DFT results

Crystal; Space group; measured; Method; Result
AcNbO4; Cmc21; -; r²SCAN+rVV10; energy of formation -3.46 eV/atom
ZrCuSiAs-type LaZnAsO; P4/nmm, No. 129; band gap = 1.5 eV (tetragonal ZrCuSiAs-type, quoted from earlier work); HSE06; computed least direct gap 1.29 eV